formula  space group  system  functional  remark  atomic volume [Å³ per atom]  observed
trigonal MgZn3Se4  P3m1, #156  biaxial ε∥ = +4.5%, (0001) plane  LDA  -  23.9  -
monoclinic wolframite scandium orthoniobate  -  biaxial ε∥ = +1%, (001) plane  PBEsol  -  11.7  -
TiO2  P42/nmc  -  PBEsol  -  9.7  TiO2 (P42/mnm): volume 10.40 Å³/atom (diffraction)
orthorhombic tantalum(V) oxide  Pmm2, #25  -  optB88-vdW  -  12.6  Ta2O5 (Pmmm): volume 12.73 Å³/atom (diffraction)
InGaAsSb  Pmm2  -1.5% biaxial strain in the (001) plane  PET-MAD-S 1.6 (machine-learned potential)  -  28.2  -
orthorhombic FeCoPtNi  Pmmm, #47  [001] axis strained uniaxially by +0.8%  EAM (force field)  -  11.7  -
NaMnBi  P4/nmm  -1.5% biaxial strain in the (110) plane  r2SCAN  -  25.7  -
monoclinic AgAu3S2  C2/m, #12  -  PET-OMAD-S (machine-learned potential)  -  21.0  -
orthorhombic B3PAs2  Imm2, #44  biaxial ε∥ = +0.8%, (100) plane  rev-vdW-DF2  -  13.4  -
tetragonal BaCaPd4P4  I4/mmm, #139  -  r2SCAN  -  18.1  -
tetragonal ZnHgTe2  P-4m2, #115  biaxial ε∥ = +1%, (001) plane  PBEsol  -  31.4  -
monoclinic calcium zirconium trioxide  Cm, #8  biaxial ε∥ = -1.6%, (010) plane  rigid-ion Morse (force field)  doubtful: it relaxed to a cell whose proportions differ from the given one's by over 8%  13.1  unstrained CaZrO3 (Pm-3m): volume 12.99 Å³/atom (diffraction)
SrNb3O6  R3m  -  PBE  -  12.2  -
hexagonal NbGa2  P6/mmm, #191  -  PBEsol  -  15.8  -
Ni2InSb  Pmn21  -1.5% uniaxial strain along [001]  LDA  -  15.6  -
rutile GeO2  P42/mnm  started as rutile  PBE+D3(BJ)  -  9.6  volume 9.26 Å³/atom (diffraction)